Task: estimate the PBE+U result for orthorhombic GdCu6Al6 (Immm, No. 71).
Answer: maximum local spin moment 6.940 Bohr magnetons

Q: What does r²SCAN give for monoclinic Co2NiP2O8 (P2_1/c, No. 14)?
A: The maximum local spin moment is 2.710 Bohr magnetons.

Q: What does PBEsol give for tetragonal K2NiO2 (I4/mmm, No. 139) (-2.4% biaxial strain in the (001) plane)?
A: The maximum local spin moment is 1.202 Bohr magnetons, the strain energy Es is 4.700 meV atom⁻¹ and the mean biaxial stress (tension positive) is -1.535 GPa.

Q: What does HSE06 give for orthorhombic Rb2Co3S4 (Fmmm, No. 69)?
A: The maximum local spin moment is 1.031 Bohr magnetons.

In experiments on HoBi (Fm-3m), the ordered moment is 10.3 μB (for Ho, give or take 0.6, at a low temperature, by neutron diffraction, on a single crystal).
Task: estimate the PBEsol result for HoBi (Fm-3m) (+1.5% shear strain between [110] and [001]).
Answer: maximum local spin moment 3.651 Bohr magnetons and shear stress 0.158 GPa

Task: estimate the PBEsol result for tetragonal LaTiAl2O6 (I-42m, No. 121).
Answer: maximum local spin moment 0.837 Bohr magnetons

Q: What does r²SCAN give for tetragonal LaVO2S (P4/mmm, No. 123) (remark: doubtful)?
A: The maximum local spin moment is 1.627 Bohr magnetons.

Q: What does LDA give for orthorhombic Hf3VO8 (Pmm2, No. 25)?
A: The maximum local spin moment is 0.978 Bohr magnetons.